Formula	Symmetry	System	Functional	Result	experiment
Li₃Ru₂IrAl₆	P3̄m1, #164	Hᵢ	r²SCAN	binding energy of a single interstitial H atom -0.49 eV; relaxation volume of one H interstitial 3.6 Å3; total magnetic moment of the cell with one extra H atom relative to the pristine cell 0.00 μB	-
Rb₆AlSb₃	P2₁/m, #11	-	r2SCAN+rVV10	mean atomic volume 40 Å3/atom	volume = 40.44 Å³/atom (diffraction)
Mg₁₂Zn₃GaSe₁₆(011̄2)	R3m, #160	-	r²SCAN	surface energy γ 0.5 J/m2	-
CsSbS₆	Pmn2₁, #31	-	r2SCAN+rVV10	mean atomic volume 30 Å3/atom	-